We ran r²SCAN on the Ti$_{\mathrm{V}}$ defect in VTa$_{4}$NbC$_{6}$ (space group P3m1) (1 in 4) and found that its cell parameter a is 3.135 Å, its c is 15.29 Å, its ⟨d$_{NN}$⟩ (dopant site, 6-fold coordination) is 2.177 Å and its per-atom volume change ΔV/V$_{0}$ is 0.449 %.
When Zn$_{2}$HfSnO$_{6}$ (space group P2$_{1}$/c) is calculated with PBEsol (remark: doubtful: the cell and its end members may not have kept one structure), the enthalpy of mixing ΔH$_{mix}$ from the Pnma end members ZnHfO$_{3}$ and ZnSnO$_{3}$ is 0.463 meV atom⁻¹.
When double perovskite Sr$_{2}$InReO$_{6}$ is calculated with HSE06, the largest atomic spin magnetic moment is 1.106 Bohr magnetons.
We ran r²SCAN on V$_{3}$AgS$_{6}$ (space group R-3) (remark: without LO-TO splitting) and found that its ω$_{max}$(Γ) is 442 cm^-1.
We ran r²SCAN on a (10-11) slab of BaCa$_{2}$P$_{2}$ (space group P-3m1) (14.5 Å film) and found that its EA is 1.58 eV.
We ran r²SCAN on a (110) slab of Cd$_{2}$OSe (space group Cmc2$_{1}$) (7.2 Å film) (remark: doubtful: the cells may differ in a second way, such as a distortion that only some of them made, so their differences needn't come from the stated change) and found that its valence band maximum below the vacuum level is 6.05 eV.
We ran HSE06 on In$_{2}$Al$_{2}$PSb$_{3}$ (space group Cmm2) and found that its isotropic shear modulus μ (Hill approximation) is 30.63 GPa, its isotropic Young's modulus in the Voigt–Reuss–Hill (VRH) scheme is 77.69 GPa, its isotropic Poisson ratio (VRH) is 0.268, its calculated Vickers hardness (empirical relation) is 4.625 GPa, its longitudinal acoustic velocity (polycrystalline average) is 4.496 km s⁻¹ and its v$_{t}$ (polycrystal) is 2.530 km s⁻¹.
We ran PBEsol on a (11-20) slab of Zr$_{4}$Sn$_{2}$CN (space group P-3m1) (8.3 Å film) and found that its E$_{surf}$ is 1.90 J/m².
We ran r²SCAN on Fe$_{2}$AgS$_{3}$ (space group Cmce) and found that its near-Fermi-level density of states (DOS, window half-width ≈ 0.4 eV) is 0.706 states/eV per atom.
We ran r²SCAN on a sheet of AgCoCl3 and found that its valence band maximum below the vacuum level is 6.52 eV.
When a neutral Pb vacancy (site 2 of 3) in Pb6S5Te (space group P-3m1) (36-atom cell) is calculated with PBEsol (remark: doubtful), the total magnetization of the cell is 0.396 Bohr magnetons and the largest atomic spin magnetic moment is 0.017 Bohr magnetons.
We ran r²SCAN on SrFe$_{2}$OS$_{2}$ (space group Pmmn) (remark: not the ground state) and found that its formation energy per atom is -1.48 eV atom⁻¹.
When MnGaAl (space group P4$_{2}$/mmc) is calculated with PBEsol+DMFT, the maximum dynamically screened moment of a d shell in the paramagnetic state is 1.413 Bohr magnetons and the instantaneous d-shell moment (maximum over sites) is 2.340 Bohr magnetons.
When the (100) surface of Ag2GeSTe2 (space group Cmc21) (19.5 Å film) is calculated with PBEsol, the E$_{surf}$ is 0.14 J/m².
We ran HSE06 on WIr$_{3}$Co$_{2}$ (space group C2/m) and found that its computed E$_{gap}$ is 0.00 eV.
We ran r²SCAN on a (110) film of ScSbSe (about 11 Å thick (on the ordered crystal's own axes)) and found that its E$_{vac}$ − E$_{F}$ is 3.66 eV.
When the Pt$_{\mathrm{Ga}}$ defect in wolframite-type GaTaO$_{4}$ (25% Pt) is calculated with r²SCAN, the total magnetization of the cell is 1 Bohr magnetons and the largest atomic spin magnetic moment is 0.549 Bohr magnetons.
When a (001) slab of Na$_{4}$UO$_{5}$ (space group I4/m) (6.9 Å film) is calculated with r²SCAN, the E$_{surf}$ is 0.60 J/m².
We ran r²SCAN on Co$_{3}$Pd$_{5}$Ni$_{2}$ (space group P3m1) and found that its B$_{0}$ is 193 GPa.
When a (100) film of Ru4Ir4Co (about 8 Å thick (on the ordered crystal's own axes), with Cu for the outermost Ir) is calculated with r²SCAN (remark: doubtful), the E$_{vac}$ − E$_{F}$ is 4.36 eV.
We ran DD-r²SCANH on the Cu$_{\mathrm{i}}^{0}$ defect in SrGeF$_{6}$ (space group R-3) (32-atom cell) (remark: doubtful) and found that its computed max. energy gap near E$_{F}$ is 7.651 eV.
We ran PBEsol on Mn$_{2}$NiAl$_{3}$ (space group P4/mmm) and found that its single-crystal elastic constant C13 is 125.7 GPa, its single-crystal elastic constant C33 is 158.4 GPa, its single-crystal elastic constant C44 is 137.6 GPa, its largest atomic spin magnetic moment is 2.163 Bohr magnetons, its isotropic Poisson ratio (VRH) is 0.260 and its longitudinal acoustic velocity (polycrystalline average) is 6.880 km s⁻¹.
We ran HSE06 on α-Ta$_{2}$C (space group P-3m1) and found that its volume is 13.7 Å3/atom. Experimentally, Ta2C (P-3m1) has a volume of 13.77 Å³/atom (293 K, diffraction).
We ran PET-OMAD-S (machine-learned potential) on Ga2B5N6P (space group R3m) and found that its isotropic shear modulus μ (Hill approximation) is 151.4 GPa, its isotropic Young's modulus in the Voigt–Reuss–Hill (VRH) scheme is 377.5 GPa, its single-crystal elastic constant C11 is 414.4 GPa, its single-crystal elastic constant C12 is 148.8 GPa, its single-crystal elastic constant C13 is 124.8 GPa and its single-crystal elastic constant C33 is 637.6 GPa.
When BaNi2Cu3 (space group Cmcm) is calculated with PBEsol, the near-Fermi-level density of states (DOS, window half-width ≈ 0.4 eV) is 0.754 states/eV per atom.
When the V$_{\mathrm{In}}^{0}$ defect (next to 4 Au, 3 Sb and 3 Sn) in Au$_{4}$In$_{3}$SnSb$_{4}$ (space group Cm) (36-atom cell, from the pure elements) is calculated with PET-MAD-S 1.6 (machine-learned potential), the E$_{form}$ is 0.39 eV.
When the Mo$_{\mathrm{W}}$ defect (next to 8 V) in V$_{5}$W$_{4}$ (space group P-3m1) (1 in 16) is calculated with HSE12, the near-Fermi-level density of states (DOS, window half-width ≈ 0.4 eV) is 0.701 states/eV per atom.
When a neutral N interstitial in La2PdAgGe2 (space group P-6m2) (24-atom cell) is calculated with optB88-vdW, the near-Fermi-level density of states (DOS, window half-width ≈ 0.4 eV) is 0.576 states/eV per atom.
We ran r²SCAN on Nb2GaC (space group R-3m) and found that its near-Fermi-level density of states (DOS, window half-width ≈ 0.4 eV) is 0.456 states/eV per atom.
We ran PBEsol on a (11-20) slab of In$_{5}$NP$_{4}$ (space group R3m) (4.0 Å film) and found that its valence band maximum below the vacuum level is 5.48 eV.
When the Cd$_{\mathrm{In}}$ defect (next to 3 Cu, 3 In and 8 Ni) in Ni$_{5}$Cu$_{3}$In$_{4}$ (space group P3m1) (1 in 12) is calculated with r²SCAN+SOC, the near-Fermi-level density of states (DOS, window half-width ≈ 0.4 eV) is 0.539 states/eV per atom.
When In$_{3}$Ga$_{3}$N$_{4}$As$_{2}$ (space group P3m1) is calculated with LDA, the near-Fermi-level density of states (DOS, window half-width ≈ 0.4 eV) is 0.154 states/eV per atom.